Calculated properties

zircon-type LuVO4 (space group I41/amd), +2% uniaxial strain along [110], other dimensions held
functional: HSE06
calculated band gap: 4.48 eV
expt.: unstrained LuVO4 (I41/amd): band gap = 3.79 eV (normal-incidence reflectance maximum)